* GeSiO₄ (space group C2): DFT-PBE calculated smallest direct gap 4.201 eV
* InGe₂SbS₅, ultrathin sheet, biaxial strain ε∥ = +2.4%: HSE06@PBE calculated smallest direct gap 1.201 eV
* 2H-WSSe (space group P63mc): rev-vdW-DF2 calculated smallest direct gap 1.676 eV; vs experimental value: WSSe (alloy, P63/mmc): optical gap 1.77 eV (1 layer, micro-photoluminescence peak)
* W₂ZnCdO₈ (space group P2), under uniaxial strain of +0.8% in the [001] direction: DFT-PBEsol calculated smallest direct gap 2.880 eV
* AlAuS₃ (space group Cc): HSE06@PBE calculated smallest direct gap 1.319 eV
* cubic perovskite lanthanum scandate: rev-vdW-DF2 calculated smallest direct gap 2.844 eV; vs experimental value: LaScO3 (Pnma): band gap 6.0 eV (onset of optical conductivity)
* NaLaO₂ (space group R-3m): B3LYP calculated smallest direct gap 3.821 eV
* HfLaNO₂ (space group I2₁2₁2₁): HSE06@PBE calculated smallest direct gap 3.981 eV; vs experimental value: HfLaNO2 (Pnma): band gap 3.35 eV